DFT results

| Compound | Symmetry | Method | Result | observed |
|---|---|---|---|---|
| Y5Si2Sb | #140 | r2SCAN | ρλ figure of merit along the worst transport axis 35.8 ×10⁻¹⁶ Ω m²; degree of transport spin polarisation 32 % | - |
| IrPtP | #14 | r2SCAN | absorption cross section per unit volume of a small sphere in water from 400 to 700 nm 10 μm²/μm³; absorption cross section per unit volume of a small sphere in water from 700 to 1350 nm 3.0 μm²/μm³ | - |
| Ca3La5Te8 | #166 | r2SCAN+rVV10 | electronic density of states N(EF) with SO coupling 0.47 per eV per atom | - |
| SrMgGa3 | #63 | r2SCAN | reflectivity (450 nm) 50 %; reflectivity (550 nm) 47 %; reflectivity (633 nm) 50 %; reflectivity (650 nm) 51 % | - |
| Mg4Pt2Zn | #166 | r2SCAN | real dielectric function ε1(633 nm) -16; imaginary permittivity ε″ at 633 nm 16 | - |
| La4Pd12Cu | #229 | r2SCAN | reflectivity (450 nm) 49 %; reflectivity (550 nm) 49 %; reflectivity (633 nm) 45 %; reflectivity (650 nm) 45 % | - |
| KErP2S7 | #14 | r2SCAN | conduction-band effective mass at 5° from the c axis 1.9 m_0; electron effective mass along [010] 3.7 m_0; me* at 5° from the (100) plane normal 5.9 m_0 | - |
| TlPbAs3S6 | #43 | r2SCAN | volume 26 Å³/atom | volume = 24.40 Å³/atom (diffraction) |
| C3H8NO6PZn | #14 | r2SCAN+rVV10 | formation energy per atom -1.0 eV atom⁻¹ | - |
| Hg3PI3 | #6 | r2SCAN+rVV10 | effective mass of holes in the b direction 0.80 m_0; hole effective mass at 7 degrees from the crystallographic c direction 1.4 m_0; mh* (7° from a*) 3.8 m_0 | - |
| Ba2Zn2O2TeSe | #156 | r2SCAN shifted to the HSE06 gap | refractive index at 589 nm (E ⊥ c) 2.50; index of refraction for c-polarized light (589 nm) 2.21 | - |
| Ta2MoTe6 | Cm | r2SCAN+rVV10 | Mo–Te nearest-neighbor distance 2.75 Å; Ta–Te nearest-neighbor distance 2.78 Å | - |
| Sr5Ga2Bi6 | Pbam | r2SCAN+rVV10 | Ga–Bi nearest-neighbor distance 2.80 Å; Sr–Bi nearest-neighbor distance 3.33 Å | - |
| RbMgCoCl5 | #15 | r2SCAN+U+rVV10 | electric field gradient Vzz at Rb 4.20 ×10²¹ V/m²; ηQ(Rb) 0.22; magnitude of e²qQ/h at the Rb site 13.6 MHz; highest Rb NQR frequency 6.83 MHz; electric field gradient Vzz at Mg -1.59 ×10²¹ V/m²; ηQ(Mg) 0.65 | - |
| CsTlAs | #12 | r2SCAN+rVV10 shifted to the HSE06 gap | RI at 589 nm (3° from the c axis) 2.18; index of refraction for b-polarized light (589 nm) 3.04; index of refraction at 589 nm approximately perpendicular to the bc-plane 3.05 | - |
| Y4TeSe2S | P2/m | r2SCAN | B0 78 GPa | - |
| Cr2RhN | #187 | r2SCAN | volume 11 Å³/atom | - |
| Ti2CoIr2AuAl2 | #115 | r2SCAN | electric field gradient Vzz at Ti -0.54 ×10²¹ V/m²; ηQ(Ti) 0.20; magnitude of e²qQ/h at the Ti site 3.23 MHz; highest Ti NQR frequency 0.689 MHz; electric field gradient Vzz at Co 0.99 ×10²¹ V/m²; ηQ(Co) 0.00 | - |
| C3H5N13O2 | #15 | r2SCAN+rVV10 | number of 2p electrons per carbon atom in filled states 1.9; occupied C 2p band centre relative to the VBM -5.85 eV; number of 1s electrons per hydrogen atom in filled states 0.4; occupied H 1s band centre relative to the VBM -8.21 eV; number of 2p electrons per oxygen atom in filled states 4.5; occupied O 2p band centre relative to the VBM -3.86 eV | - |
| Ni8GaB2 | #12 | r2SCAN | ρ_calc 8.49 g/cm^3; bulk modulus 221 GPa | - |
| NiPO4 | #63 | r2SCAN+U | P–O nearest-neighbor distance 1.54 Å; Ni–O nearest-neighbor distance 1.95 Å | - |
| LaAsO4 | #141 | r2SCAN with spin–orbit coupling | valence-band spin-splitting energy 0.00 meV; valence-band spin-splitting constant 0.00 eV Å; spin splitting of the conduction band 0.00 meV; conduction band spin splitting parameter αc 0.00 eV Å | - |
| NaMgZnF6 | #102 | r2SCAN | Drude plasma energy ħΩ_p 0.74 eV; vF,rms 0.51 ×10⁵ m/s; bulk resistivity × electron mean free path 63.1 ×10⁻¹⁶ Ω m²; lowest free-carrier plasma energy 0.35 eV; largest principal plasma frequency 0.87 eV; ρλ product along the best axis 51.8 ×10⁻¹⁶ Ω m² | - |
| Ba4AgO | Cmcm | r2SCAN | Ba–O nearest-neighbor distance 2.50 Å; Ba–Ag nearest-neighbor distance 3.41 Å | - |
| SrAu4Ge2 | C2/m | r2SCAN | ħω_p (intraband, unscreened) 4.11 eV; lowest unscreened intraband plasma energy over electric-field directions 3.00 eV; lowest plasmon energy 11.85 eV; −ε1/ε2 at 633 nm 0.09; absorptance averaged over the solar spectrum in the opaque limit 42 %; VLT (10 nm film) 22 % | - |
| MnPt6Cu | #123 | r2SCAN | number of 3d electrons per manganese atom in filled states 5.5; band center ε_3d − EF of occupied Mn states -2.98 eV; number of 5d electrons per platinum atom in filled states 9.0; band center ε_5d − EF of occupied Pt states -3.49 eV; number of 3d electrons per copper atom in filled states 9.7; band center ε_3d − EF of occupied Cu states -2.32 eV | - |
| Cs2PtBr2F4 | #139 | r2SCAN+rVV10 | convex hull distance ΔE_hull 37 meV atom⁻¹; crystal binding energy relative to isolated atoms 3.58 eV atom⁻¹; ρ_calc 5.54 g/cm^3; spin-orbit-corrected formation energy per atom -2.013 eV atom⁻¹ | - |
| La2Pd3AuZn4 | P-4m2 | r2SCAN | Im ε_inter at ħω = 0.5 eV 81; Im ε_inter at ħω = 0.75 eV 52; Im ε_inter at ħω = 1 eV 37; Im ε_inter at ħω = 1.25 eV 25; Im ε_inter at ħω = 1.5 eV 15; Im ε_inter at ħω = 2 eV 14 | - |
| CaPdPtGa5 | Imm2 | r2SCAN | ρλ figure of merit along the worst transport axis 20.9 ×10⁻¹⁶ Ω m² | - |
| Rb3Ca2PaS6 | #12 | r2SCAN+rVV10 | Pa–S nearest-neighbor distance 2.67 Å; Ca–S nearest-neighbor distance 2.85 Å; Rb–S nearest-neighbor distance 3.27 Å | - |
| ZrPdZn | #63 | r2SCAN | Im ε_inter at ħω = 3 eV 12; Im ε_inter at ħω = 5 eV 10 | - |
| TiIrAl3 | #221 | r2SCAN | maximum sphere-projected spin moment 1.11 Bohr magnetons | - |